First-principles data

Q: What does GGA-PBE give for ZnMn in Pm-3m, no. 221 (remark: not the ground state)?
A: The volume is 13.4 Å³ per atom.
Experiment gives ZnMn (Pm-3m) a volume of 14.47 Å³/atom (diffraction).

Task: estimate the HSE result for PbSi4C5 in R3m, no. 160 (-2.4% equibiaxial strain in (0001)).
Answer: calculated smallest direct gap 1.334 eV

Task: estimate the rigid-ion Morse (force field) result for cuprite (Cu2O) (+4.5% axial strain along [110] at fixed cross-section) (remark: without LO-TO splitting).
Answer: top optical phonon 621 cm⁻¹
As measured, unstrained Cu2O (cuprite, Pn-3m) has a highest zone-centre phonon of 605 cm⁻¹ (single crystal, infrared reflectance with Kramers-Kronig transformation).

Task: estimate the PBE+U result for Na2CoV3O10 in Pm.
Answer: volume 13.6 Å³ per atom

Task: estimate the r²SCAN result for Ta2Nb5VN8 in P3m1 (at 3 GPa).
Answer: calculated band gap 0.00 eV

Q: What does rev-vdW-DF2 give for MoW2NbS8 in Pmm2, no. 25 (fixed NbW2MoSe8 cell)?
A: The mean distance to the nearest neighbour is 2.449 Å and the mean distance from the S site to its 3 nearest neighbours is 2.462 Å.

Task: estimate the PBE+D3(BJ) result for ordered TiS1.5Se0.5 in P3m1, no. 156 (-1.6% equibiaxial strain in (0001)).
Answer: volume 18.7 Å³ per atom

Task: estimate the MACE-MPA-0 (machine-learned potential) result for ordered Ga0.5Al0.5Sb in P-4m2, no. 115 (remark: without LO-TO splitting).
Answer: top optical phonon 285 cm⁻¹

Q: What does SCAN give for ordered Si1.5Ge0.5C in P3m1, no. 156 (under 6 GPa)?
A: The density of states within about 0.4 eV of the Fermi level is 0.169 states/eV per atom.

Task: estimate the rev-vdW-DF2 result for Re2Ti2SSe7 in P3m1, no. 156.
Answer: density of states within about 0.4 eV of the Fermi level 0.688 states/eV per atom

Q: What does GGA-PBEsol give for W2GeSiO8 in P-4m2, no. 115?
A: The energy of formation is -1.73 eV per atom.

Task: estimate the GGA-PBEsol result for murashkoite (FeP) (-1% equibiaxial strain in (001)) (remark: not the ground state).
Answer: lattice constant a 5.045 Å, lattice constant b 2.977 Å, lattice constant c 5.740 Å, density 6.689 g/cm³, mean distance to the nearest neighbour 2.196 Å and shortest distance from Fe to its first shell of neighbours 2.196 Å
Experimentally, FeP (orthorhombic MnP-type, Pnma) has a = 5.203, b = 3.108, c = 5.802 Å (Pnma setting, powder X-ray diffraction, on the paper's own axes). Experimentally, unstrained FeP (MnP type, Pnma) has a density of 6.07 g/cm³ (298 K).